Calculated properties

PBE predicts that HfGe2VO8 (C222) has a volume of 11.8 Å³ per atom. In experiments on unstrained Ga (Cmce), the volume is 19.47 Å³/atom (diffraction). RPBE+D3 gives Ga (elemental gallium) (Cmce) (-3.6% biaxial strain in the (001) plane) a volume of 19.2 Å³ per atom. In the lab, LaTe (Fm-3m) shows a volume of 32.91 Å³/atom (diffraction). PW91 predicts that rock-salt LaTe (Fm-3m) has a volume of 34.0 Å³ per atom. When BaZrO3 (Pm-3m) is measured, the volume is 14.73 Å³/atom (diffraction). PBEsol gives cubic perovskite barium zirconium oxide a volume of 14.6 Å³ per atom. PBE+D3 predicts that AuSbS2 (C2/m) (at 1 GPa) has a volume of 21.0 Å³ per atom. PET-OMat-S+D3(BJ) (machine-learned potential) gives CdHgTe2 (P3m1) a volume of 34.9 Å³ per atom. PET-OMat-S (machine-learned potential) gives Cu3Co (P4/mmm) a volume of 11.6 Å³ per atom. PBEsol gives NbWVSi6 (Fmm2) a volume of 13.5 Å³ per atom. PET-OMat-S (machine-learned potential) gives VPtTe4 (P2/m) a volume of 26.8 Å³ per atom. PET-OMAD-S (machine-learned potential) predicts that Si3Sb4 (P63/m) (+1.5% uniaxial strain along [1-100]) has a volume of 31.3 Å³ per atom. In the lab, unstrained K2GeF6 (P-3m1) shows a volume of 14.13 Å³/atom (diffraction). PET-OMAD-S (machine-learned potential) predicts that K2GeF6 (P-3m1) (+0.75% uniaxial strain along [0001]) has a volume of 14.3 Å³ per atom. PBE+D3 gives MgZnO2 (Cmmm) (-0.8% biaxial strain in the (001) plane) a volume of 12.6 Å³ per atom. PET-OMat-S (machine-learned potential) predicts that ZrTiSi2 (Pmn21) (-1% biaxial strain in the (001) plane) has a volume of 16.1 Å³ per atom. In experiments on AgNaO (I-4m2) at ambient pressure, the volume is 17.37 Å³/atom (diffraction). PBEsol gives AgNaO (P4/mmm) (at 2.5 GPa) a volume of 14.7 Å³ per atom. PET-OMAD-S (machine-learned potential) gives ScInO3 (R32) (+1.6% uniaxial strain along [11-20]) a volume of 12.2 Å³ per atom. Measurements on Sb2Se2Te (R3m) find a volume of 28.79 Å³/atom (diffraction). PBE+D3(BJ) predicts that Sb2Se2Te (R3m) has a volume of 27.9 Å³ per atom.